Simulation summary

- tetragonal InAuTe2 (#121): r2SCAN weighted surface energy of the Wulff shape 0.18 J/m2, area fraction of the dominant facet family in the Wulff shape 61 %, flatness of the Wulff construction 3.29, elongation of the Wulff shape 1, formation energy of a 5 nm nanoparticle -0.270 eV per atom
- ThCr2Si2-type Co2SrP2, (001) face: RPBE E_ad of N using RPBE -0.09 eV
- tetragonal ZnCuAgSiTe4 (#82), temperature: 300, doping: 20: scattering in proportion to the density of states in r2SCAN with spin-orbit coupling n-type Seebeck coefficient S (n = 10²⁰ cm⁻³, T = 300 K, scattering rate ∝ DOS) -25 uV/K, p-type Seebeck coefficient S (10²⁰ cm⁻³, 300 K, DOS-proportional scattering) 47 uV/K
- rhombohedral In2Zn2S5 (#160): HSE06 theoretical band-gap energy 0.86 eV [observed: band gap 2.65 eV (IIIa, 77 K, direct, E perpendicular to c, reflection)]
- tetragonal Ga3CuAs2Se2 (#115): r2SCANh atomic volume 22.2 A^3/atom
- orthorhombic VPtO4 (#65): HSE06 formation energy from the elements -1.56 eV per atom
- orthorhombic RhLaH (#63), (010) face: RPBE E_ad of N using RPBE -0.23 eV
- tetragonal Zr3Si (#86): r2SCAN mass per unit volume 6.06 g/cm^3, energy relative to competing phases 24 meV/atom, cohesive energy E_c 6.03 eV per atom, N(E_F) 1.02 per eV per atom
- monoclinic Pt9Ca2Ge3 (#15): r2SCAN mass per unit volume 14.62 g/cm^3, energy relative to competing phases 23 meV/atom, cohesive energy E_c 5.46 eV per atom, N(E_F) 0.29 per eV per atom
- tetragonal PbPd2Ho2 (#127): r2SCAN atomic volume 21.9 A^3/atom [observed: volume 21.76 Å³/atom (diffraction)]
- trigonal Mg2SrN2 (#164): the study of doping limits (r2SCAN, against HSE06's band edges) depth of the n-type pinning level below the bottom of the conduction band 0.21 eV, p-type Fermi level limit above E_v 0.43 eV, doping limit (lesser of n-type and p-type) 0.21 eV
- Sr7CaMn4Fe4O24 (R3m), neutral O vacancy: r2SCAN change in net magnetic moment per vacancy 1.99 μ_B
- Li12Fe3Sn(HPO4)4(PO4)4 (P-1): r2SCAN+U (remark: the magnetic order is undecided) magnetization M 0.07 Bohr magnetons per atom
- L-Mg2NF: r2SCAN formation energy from the elements -2.04 eV per atom
- CrB-type TaB, (111) face: r2SCAN+rVV10 workfunction 4.41 eV [observed: TaB (Cmcm): work function 2.89 eV]
- PdSn3 (Cmce): r2SCAN theoretical band-gap energy 0.00 eV
- Fe3GaAl2 (P4/mmm), (110) surface: r2SCAN (remark: on (110), next to Al and Fe) r2SCAN N2* dissociation barrier 1.41 eV, activation barrier E_a for dissociative adsorption of N2(g) calculated with the r2SCAN functional 1.09 eV, dissociative chemisorption energy of N2 with fragments on neighbouring sites at the r²SCAN level -2.23 eV, N2 dissociation TS energy (r2SCAN) 1.091 eV
- Zn2TaN3 (Cmc21), (100) surface: band alignment (HSE06, as a correction to r2SCAN+rVV10) barrier height min(Φ_e, Φ_h) from GaAs at the HSE06 level 0.99 eV, HSE06 valence band offset (hole barrier) from GaAs at the most stable surface 1.05 eV, electron injection barrier from GaAs at the most stable face (HSE06) 0.99 eV
- orthorhombic AlMgLa3SrO8 (#38): HSE06 atomic volume 13.1 A^3/atom
- tetragonal Pt4Rh (#87): r2SCAN formation energy from the elements -0.02 eV per atom
- rhombohedral NbTiC2 (#166), dilute-limit V incorporation: r2SCAN solution energy of V -0.76 eV, enthalpy of solution of V at saturation 0.46 eV, volume change per V solute atom -4.3 Å3
- monoclinic Hg2Mg3Se5 (#5): r2SCAN+rVV10 K_0 51 GPa
- SbAsSe3 (Pnma), Zr on As's site: a hydrogen-like model (on r2SCAN+rVV10's band mass) (remark: a hydrogen-like estimate) donor level below the CBM (HSE06) 0.00 eV, deepest defect level from the nearest band edge (HSE06) 0.00 eV
- hexagonal Sc10Ge3Sb3 (#189): r2SCAN+rVV10 atomic volume 21.3 A^3/atom
- FeSnSbO6 (P-31c): HSE06 formation energy from the elements -1.48 eV per atom
- orthorhombic PtSi (Pnma), (210) surface: LDA surface formation energy 1.57 J/m2
- FeCo2 (I4/mmm), (110) surface, slab: large: RPBE ΔE_ads(COOH) at the RPBE level -0.78 eV, ΔE_ads(HCOO) at the RPBE level -1.23 eV, difference in adsorption energies ΔΔE_ads(COOH − HCOO) at the RPBE level 0.452 eV
- BaTi4O6 (P4/mmm): r2SCAN atomic volume 12.0 A^3/atom
- orthorhombic In3Pt4Sr2 (#64), neutral Va_Sr center, Sr-rich limit: r2SCAN formation enthalpy 2.95 eV
- tetragonal AlGaAg2Se4 (#82): r2SCAN+rVV10 formation energy from the elements -0.61 eV per atom
- Ti2WPd (Fm-3m): r2SCAN (remark: with spin-orbit coupling) energy relative to competing phases 84 meV/atom
- NaLaMgTeO6 (P21/m): r2SCAN magnetization M 0.00 Bohr magnetons per atom